Calculated properties

Boltzmann equation in r2SCAN predicts that orthorhombic perovskite ScCrO3 has a coherence fraction κC/(κP + κC) at 300 K from r2SCAN BTE calculations of 10.58 % and a mean phonon Γ/ω (r2SCAN, 300 K) of 2.1 %. Boltzmann equation in r2SCAN gives TlDyTe2 in R-3m a coherence fraction κC/(κP + κC) at 300 K from r2SCAN BTE calculations of 7.00 %, a κph anisotropy ratio (max/min, 300 K, r2SCAN-BTE) of 1.32, a worst-direction phonon thermal conductivity kph at 300 K (Boltzmann transport, r2SCAN) of 0.79 W/m·K, a ⟨Γ/ω⟩ (phonon BTE, r2SCAN, 300 K) of 3.50 % and a Tr(κL)/3 (r2SCAN, T = 300 K) of 1 W/m·K. Boltzmann equation in r2SCAN+rVV10 predicts that AlGeSe3 in P-31m has a coherence fraction κC/(κP + κC) at 300 K from r2SCAN BTE calculations of 3.00 %, a r2SCAN+rVV10 anisotropy ratio (max/min) of the lattice thermal conductivity at 300 K of 5.5, a worst-direction phonon thermal conductivity kph at 300 K (Boltzmann transport, r2SCAN) of 1.60 W/m·K, a mode-averaged phonon linewidth normalized by frequency at 300 K in r2SCAN with van der Waals corrections of 2.1 % and a BTE-calculated mean phonon thermal conductivity κph at 300 K using the r²SCAN functional of 6.38 W/m·K. Boltzmann equation in r2SCAN predicts that triclinic MnTaO4 in P-1, No. 2 has a coherence fraction κC/(κP + κC) at 300 K from r2SCAN BTE calculations of 4.47 % and a ⟨Γ/ω⟩ (phonon BTE, r2SCAN, 300 K) of 1.63 %. Boltzmann equation in r2SCAN gives orthorhombic Sr2Si a coherence fraction κC/(κP + κC) at 300 K from r2SCAN BTE calculations of 9.00 %, a lattice thermal conductivity anisotropy κ_max/κ_min at 300 K (r2SCAN) of 1.18, a r2SCAN phonon thermal conductivity κph in the direction of poorest heat conduction at 300 K of 1.40 W/m·K, a mean phonon Γ/ω (r2SCAN, 300 K) of 2.2 % and a BTE-calculated mean phonon thermal conductivity κph at 300 K using the r²SCAN functional of 1.53 W/m·K. Boltzmann equation in r2SCAN predicts that hexagonal Ba3BiN in P63/mmc, No. 194 has a coherence fraction κC/(κP + κC) at 300 K from r2SCAN BTE calculations of 9.49 %, a κph anisotropy ratio (max/min, 300 K, r2SCAN-BTE) of 3.32, a worst-direction phonon thermal conductivity kph at 300 K (Boltzmann transport, r2SCAN) of 0.72 W/m·K, a ⟨Γ/ω⟩ (phonon BTE, r2SCAN, 300 K) of 4.99 % and a BTE-calculated mean phonon thermal conductivity κph at 300 K using the r²SCAN functional of 1.28 W/m·K. Boltzmann equation in r2SCAN+rVV10 predicts that rhombohedral Ge5Te6 in R-3m, No. 166 has a coherence fraction κC/(κP + κC) at 300 K from r2SCAN BTE calculations of 16.90 % and a mode-averaged phonon linewidth normalized by frequency at 300 K in r2SCAN with van der Waals corrections of 2.5 %. Boltzmann equation in r2SCAN gives cubic HfOS in P213, No. 198 a coherence fraction κC/(κP + κC) at 300 K from r2SCAN BTE calculations of 1.31 %, a κph anisotropy ratio (max/min, 300 K, r2SCAN-BTE) of 1.00, a worst-direction phonon thermal conductivity kph at 300 K (Boltzmann transport, r2SCAN) of 9.01 W/m·K, a ⟨Γ/ω⟩ (phonon BTE, r2SCAN, 300 K) of 0.77 %, a BTE-calculated mean phonon thermal conductivity κph at 300 K using the r²SCAN functional of 9.01 W/m·K and an average lattice thermal conductivity at 300 K for a grain size of 20 nm (r2SCAN) of 3.08 W/m·K. Boltzmann equation in r2SCAN gives tetragonal MgIn2Te4 in I-4, No. 82 a coherence fraction κC/(κP + κC) at 300 K from r2SCAN BTE calculations of 1.17 %, a κph anisotropy ratio (max/min, 300 K, r2SCAN-BTE) of 1.31, a worst-direction phonon thermal conductivity kph at 300 K (Boltzmann transport, r2SCAN) of 2.75 W/m·K, a ⟨Γ/ω⟩ (phonon BTE, r2SCAN, 300 K) of 1.03 %, a BTE-calculated mean phonon thermal conductivity κph at 300 K using the r²SCAN functional of 3.04 W/m·K and an average lattice thermal conductivity at 300 K for a grain size of 20 nm (r2SCAN) of 0.876 W/m·K. Experiment gives BaSi2 (Pnma) a thermal conductivity of 1.6 W/(m K) (polycrystal, 295 K). Boltzmann equation in r2SCAN gives orthorhombic BaSi2 a coherence fraction κC/(κP + κC) at 300 K from r2SCAN BTE calculations of 7.00 %, a κph anisotropy ratio (max/min, 300 K, r2SCAN-BTE) of 1.22, a worst-direction phonon thermal conductivity kph at 300 K (Boltzmann transport, r2SCAN) of 1.31 W/m·K, a ⟨Γ/ω⟩ (phonon BTE, r2SCAN, 300 K) of 2.40 % and a Tr(κL)/3 (r2SCAN, T = 300 K) of 1.4 W/m·K. Boltzmann equation in r2SCAN gives orthorhombic CaHfO3 in Pnma a coherence fraction κC/(κP + κC) at 300 K from r2SCAN BTE calculations of 10.00 %, a κph anisotropy ratio (max/min, 300 K, r2SCAN-BTE) of 1.17, a worst-direction phonon thermal conductivity kph at 300 K (Boltzmann transport, r2SCAN) of 4.47 W/m·K, a ⟨Γ/ω⟩ (phonon BTE, r2SCAN, 300 K) of 2.30 % and a Tr(κL)/3 (r2SCAN, T = 300 K) of 4.9 W/m·K. Boltzmann equation in r2SCAN predicts that NaLiGa2Si4O12 in C2 has a coherence fraction κC/(κP + κC) at 300 K from r2SCAN BTE calculations of 16.89 %, a κph anisotropy ratio (max/min, 300 K, r2SCAN-BTE) of 1.67, a r2SCAN phonon thermal conductivity κph in the direction of poorest heat conduction at 300 K of 3.18 W/m·K, a ⟨Γ/ω⟩ (phonon BTE, r2SCAN, 300 K) of 3.06 % and a BTE-calculated mean phonon thermal conductivity κph at 300 K using the r²SCAN functional of 4.01 W/m·K. Boltzmann equation in r2SCAN predicts that hexagonal TbInO3 in P63cm, No. 185 has a coherence fraction κC/(κP + κC) at 300 K from r2SCAN BTE calculations of 4.09 %, a κph anisotropy ratio (max/min, 300 K, r2SCAN-BTE) of 1.16, a worst-direction phonon thermal conductivity kph at 300 K (Boltzmann transport, r2SCAN) of 12.36 W/m·K, a ⟨Γ/ω⟩ (phonon BTE, r2SCAN, 300 K) of 1.79 % and a Tr(κL)/3 (r2SCAN, T = 300 K) of 13.0 W/m·K. Boltzmann equation in r2SCAN gives rosenhahnite (Ca3Si3O8(OH)2) a coherence fraction κC/(κP + κC) at 300 K from r2SCAN BTE calculations of 16.00 %, a lattice thermal conductivity anisotropy κ_max/κ_min at 300 K (r2SCAN) of 1.36, a r2SCAN phonon thermal conductivity κph in the direction of poorest heat conduction at 300 K of 3.00 W/m·K, a mean phonon Γ/ω (r2SCAN, 300 K) of 2.0 % and a BTE-calculated mean phonon thermal conductivity κph at 300 K using the r²SCAN functional of 3.59 W/m·K. Boltzmann equation in r2SCAN+rVV10 predicts that chalcopyrite CdSiAs2 in I-42d, No. 122 has a coherence fraction κC/(κP + κC) at 300 K from r2SCAN BTE calculations of 1.55 %, a κph anisotropy ratio (max/min, 300 K, r2SCAN-BTE) of 1.12, a worst-direction phonon thermal conductivity kph at 300 K (Boltzmann transport, r2SCAN) of 6.83 W/m·K, a ⟨Γ/ω⟩ (phonon BTE, r2SCAN, 300 K) of 1.01 % and a BTE-calculated mean phonon thermal conductivity κph at 300 K using the r²SCAN functional of 7.40 W/m·K. When CdGeP2 (I-42d) is measured, the thermal conductivity is 11 W/(m K) (300 K). Boltzmann equation in r2SCAN+rVV10 gives chalcopyrite CdGeP2 a coherence fraction κC/(κP + κC) at 300 K from r2SCAN BTE calculations of 0.99 %, a κph anisotropy ratio (max/min, 300 K, r2SCAN-BTE) of 1.05, a worst-direction phonon thermal conductivity kph at 300 K (Boltzmann transport, r2SCAN) of 13.61 W/m·K, a ⟨Γ/ω⟩ (phonon BTE, r2SCAN, 300 K) of 0.67 % and a BTE-calculated mean phonon thermal conductivity κph at 300 K using the r²SCAN functional of 14.03 W/m·K.